DFT results

HSE06@PBE gives Sn2Ge2SeTe3 [Cm] (-0.75% uniaxial strain along [001]) a calculated VBM–CBM gap of 0.4 eV. DFT (PBEsol) predicts that hcp copper has a second-order elastic constant C33 of 286.7 GPa and a second-order elastic constant C44 of 45.54 GPa. PET-MAD-S 1.6 (machine-learned potential) predicts that NbZrY2 [Pmm2, #25] (remark: doubtful: it relaxed to a cell whose proportions differ from the given one's by over 8%) has a mean atomic volume of 26 Å³ per atom. DFT (PBEsol) gives Ti3Sr2BaO9 [Cmmm, #65] an a-axis length of 5.557 Å, a cell parameter along the b axis of 16.65 Å, a lattice constant c of 3.925 Å, a density of 5.490 g cm⁻³ and an average nearest-neighbor distance of 2.114 Å. DFT (PBE) gives AlIn2YO6 [R3, #146] (uniaxial strain ε = -0.8% along [0001]) a mean atomic volume of 12 Å³ per atom. DFT (PBEsol) gives Li4CaMgSi2 [R3m] (-1% biaxial strain in the (0001) plane) a N(E) within ~0.2 eV of EF of 0.192 states/eV per atom, an energy relative to the unstrained structure of 0.858 meV/atom and a direction-averaged in-plane stress σip (positive for tension) of -0.658 GPa. In the lab, unstrained Re3B (Cmcm) shows a volume of 12.21 Å³/atom (diffraction). PET-OMat-S (machine-learned potential) predicts that Re3B [Cmcm, #63] (uniaxial strain ε = +3% along [010]) has a mean atomic volume of 13 Å³ per atom. DFT (r2SCAN) gives delta′-NbN [P63/mmc] (+1% biaxial strain in the (0001) plane) a lowest optical-branch frequency at the BZ center (negative for an imaginary mode) of 165.3 cm-1. DFT (PBEsol) gives ordered Ta1.5Nb1.5Sn [R32, #155] a mean atomic volume of 18 Å³ per atom. As measured, BN (hexagonal, P63/mmc) has a band gap of 6.0 eV. hybrid DFT (HSE06) predicts that BN (boron nitride) [P-6m2, #187] has a calculated VBM–CBM gap of 0.0 eV. PBE0 predicts that a 2D sheet of ordered W0.5Mo0.5Te2 has a calculated VBM–CBM gap of 2.2 eV. WC gives V2Ti3CN4 [R-3m, #166] a N(E) within ~0.2 eV of EF of 0.479 states/eV per atom. PET-OMat-S (machine-learned potential) predicts that B2 MnNi (-2% equibiaxial strain in (001)) has an energy relative to the unstrained structure of 1.775 meV/atom and a direction-averaged in-plane stress σip (positive for tension) of -1.045 GPa. hybrid DFT (HSE06) gives TiZrBa2O6 [P4/mmm, #123] (pressurized to 16 GPa) a calculated min. direct gap of 3.987 eV. DFT (r2SCAN) predicts that MgCoCrO4 [Pnma] has a maximum local spin moment of 2.860 μB. DFT (PBEsol) gives ordered Cd0.5Zn0.5S [P-4m2, #115] (+0.75% equibiaxial strain in (001)) a calculated min. direct gap of 1.380 eV. DFT (r2SCAN) gives SnCdO2 [P4mm, #99] (remark: doubtful: the cell is unstable against strain in DFT) a second-order elastic constant C11 of 60.71 GPa, a second-order elastic constant C12 of 61.07 GPa, a second-order elastic constant C13 of 10.41 GPa, a second-order elastic constant C33 of 31.10 GPa and a second-order elastic constant C44 of -26.56 GPa. RPBE gives Mo6PtAl [Pm-3] (remark: doubtful: it includes the strain energy of another functional's geometry) a formation enthalpy of -0.2 eV atom⁻¹. DFT (PBE) predicts that Li3SrScTe4 [P-43m] has a direction-averaged hole mass mh (harmonic mean) of 0.804 m_0, a G_VRH of 6.70 GPa, an E_Hill of 18.65 GPa, a second-order elastic constant C11 of 40.24 GPa and a second-order elastic constant C12 of 22.79 GPa. As measured, Ni (Fm-3m) has a volume of 10.94 Å³/atom (diffraction). DFT-LDA gives Ni (nickel) a mean atomic volume of 10 Å³ per atom. DFT (PBEsol) predicts that α-quartz germanium oxide [P3221, #154] (pressurized to 4.5 GPa) has a lowest optical-branch frequency at the BZ center (negative for an imaginary mode) of 130.8 cm-1. PET-OMat-S (machine-learned potential) predicts that InBP2 [P-4m2, #115] has a second-order elastic constant C44 of 68.63 GPa, a Poisson's ratio (Voigt–Reuss–Hill average) of 0.282, an empirically estimated Vickers hardness of 7.124 GPa, a polycrystalline longitudinal sound velocity of 5.999 km s⁻¹, a shear sound speed (polycrystalline) of 3.306 km s⁻¹ and an elastic Debye temperature θD of 418.3 K. revPBE gives Zn3S2Se [Imm2, #44] a calculated min. direct gap of 1.821 eV. MACE-MPA-0 (machine-learned potential) gives Ni3Y2PCl [R3m, #160] (remark: doubtful: it relaxed to a cell whose proportions differ from the given one's by over 8%) a mean atomic volume of 18 Å³ per atom. Experimentally, unstrained TiC (Fm-3m) has a volume of 10.13 Å³/atom (diffraction). GFN1-xTB (tight binding) gives rock-salt titanium(IV) carbide (-0.75% equibiaxial strain in (001)) a mean atomic volume of 10 Å³ per atom. DFT (r2SCAN) gives In5AuSe8 [F-43m, #216] a N(E) within ~0.4 eV of EF of 0.244 states/eV per atom. PET-MAD-S 1.6+D3(BJ) (machine-learned potential) predicts that CaF2 (calcium difluoride) [P42/mnm, #136] (+1.2% equibiaxial strain in (001)) has an energy relative to the unstrained structure of 1.534 meV/atom and a direction-averaged in-plane stress σip (positive for tension) of 1.244 GPa. DFT (PBEsol) predicts that TiLu2MgO6 [P4/mmm, #123] (remark: doubtful) has an electron effective mass of 0.55 m_0. Measurements on Se (gray, P3121) at ambient pressure find a = 4.36, c = 4.95 Å (298 K). Measurements on Se (grey, P3121) at ambient pressure find a density of 4810 kg/m³. PBE+D3(BJ) predicts that trigonal elemental selenium [P3221, #154] (pressurized to 1.5 GPa) has an a-axis length of 3.948 Å, a lattice constant c of 5.150 Å, a density of 5.660 g cm⁻³, an average nearest-neighbor distance of 2.456 Å, a shortest Se–neighbor distance in the first coordination shell of 2.456 Å and a first-shell Se bond distance (max.) of 2.456 Å. PBE+D3(BJ) gives ReMoSSe3 [P3m1, #156] a mean atomic volume of 19 Å³ per atom. DFT (PBEsol) gives rutile WO2 [P42/mnm] (remark: without LO-TO splitting) a top zone-centre optical mode of 743 cm-1. DFT (PBE) predicts that NdZn2Ge2 [I4/mmm] (at 0.5 GPa) has a net magnetization of 0.7 Bohr magnetons per atom.